Computed values

r2SCAN+rVV10 predicts that SnCl$_2$F$_2$ (Cmce, orthorhombic) has an atomic volume of 22.4 Å³ per atom.
r²SCAN gives MoTcCH (R3m) an atomic volume of 9.1 Å³ per atom.
r²SCAN predicts that KF$_3$ (Pnnm, orthorhombic) has an atomic volume of 17.0 Å³ per atom.
As measured, CaPdPb (P-62m) has a volume of 23.00 Å³/atom (diffraction). r²SCAN gives CaPdPb (P$\bar{6}$2m, hexagonal) an atomic volume of 23.2 Å³ per atom.
r²SCAN predicts that Cs4MgC16 (P-3m1) has an atomic volume of 23.5 Å³ per atom.
r2SCAN+rVV10 gives Rb$_2$TlAsI$_6$ (R$\bar{3}$, rhombohedral) an atomic volume of 43.0 Å³ per atom.
r2SCAN+rVV10 gives ZrOSe (R$\bar{3}$m, rhombohedral) an atomic volume of 18.0 Å³ per atom.
rev-vdW-DF2 predicts that CuBi (Pmma, orthorhombic) has an atomic volume of 21.9 Å³ per atom.
r²SCAN predicts that BiAuO3 (Pnma) has an atomic volume of 16.3 Å³ per atom.
GGA-PBEsol predicts that Li$_2$HfN$_2$ (P$\bar{3}$m1, trigonal) has an atomic volume of 9.8 Å³ per atom.
r²SCAN gives IrSb2 (P21/c) an atomic volume of 22.5 Å³ per atom.
As measured, K2Se3 (Cmc21) has a volume of 30.89 Å³/atom (diffraction). r2SCAN+rVV10 gives K$_2$Se$_3$ (Cmc2$_1$, orthorhombic) an atomic volume of 29.9 Å³ per atom.
HSE06+D3 predicts that Cd$_2$PI (Pmc2$_1$, orthorhombic) has an atomic volume of 30.3 Å³ per atom.
r²SCAN gives InSe (C2/m, monoclinic) an atomic volume of 28.5 Å³ per atom.
GGA-PBE predicts that In$_2$TeSe$_2$ (Cm, monoclinic) has an atomic volume of 32.6 Å³ per atom.
r2SCAN+rVV10 gives CdGaSbSe (R3m) an atomic volume of 28.4 Å³ per atom.
r2SCAN+rVV10 predicts that As4Te3S (C2/c) has an atomic volume of 29.9 Å³ per atom.
r2SCAN+rVV10 gives In3AlSe5S (P31) an atomic volume of 27.3 Å³ per atom.
r²SCAN gives La$_2$AgPaO$_6$ (P6$_3$/mmc, hexagonal) an atomic volume of 16.4 Å³ per atom.
r²SCAN gives NaIn2Bi (Fm-3m) an atomic volume of 29.1 Å³ per atom.
r²SCAN gives AcRuSi (P4/nmm) an atomic volume of 23.8 Å³ per atom.
r2SCAN+rVV10 gives KSnBr$_2$F (Imm2, orthorhombic) an atomic volume of 27.8 Å³ per atom.
r2SCAN+rVV10 gives Ta$_7$B$_4$C$_4$ (Immm, orthorhombic) an atomic volume of 10.7 Å³ per atom.
r²SCAN gives Mo$_2$CuBe$_3$ (Cmcm, orthorhombic) an atomic volume of 10.9 Å³ per atom.